Th2HgTe (Fm-3m); r2SCAN+rVV10; volume 28.0 Å³ per atom
Rb2AsSe2 (C2/m); HSE06+D3; volume 33.0 Å³ per atom
Bi13O20 (I23); HSE06 hybrid DFT; volume 16.8 Å³ per atom [lab value: volume 16.32 Å³/atom (diffraction)]
NiPd4Al (Cmmm); r2SCAN meta-GGA; volume 13.9 Å³ per atom
Ca24PtSn3O32 (Pm-3m); r2SCANh; volume 14.2 Å³ per atom
La2YO3 (P-3m1); r2SCAN meta-GGA; volume 16.0 Å³ per atom
LaOs2B2 (P6222); r2SCAN+rVV10; volume 15.3 Å³ per atom
rock-salt ZnS (Fm-3m); r2SCAN meta-GGA; volume 16.2 Å³ per atom [lab value: ZnS (8-layer polytype, P63mc): volume 19.71 Å³/atom (diffraction)]
epsilon-Bi2O3; HSE06 hybrid DFT; volume 19.1 Å³ per atom [lab value: volume 17.62 Å³/atom (293 K, diffraction)]
Cu2PtGa (P4/mmm); r2SCAN+rVV10; volume 13.0 Å³ per atom
Fe4BP2 (I4/mcm); r2SCAN meta-GGA; volume 10.9 Å³ per atom
InSnI4 (P1); r2SCAN meta-GGA; volume 48.1 Å³ per atom
V16Cd8C11 (R-3m); r2SCAN meta-GGA; volume 12.3 Å³ per atom
CaNiN (P42/mmc); OFR2; volume 14.4 Å³ per atom [lab value: volume 14.98 Å³/atom (diffraction)]
W3TeSe5 (R3m); r2SCAN+rVV10; volume 21.4 Å³ per atom
Ti2CoBeAl2 (Cmcm); r2SCAN meta-GGA; volume 13.5 Å³ per atom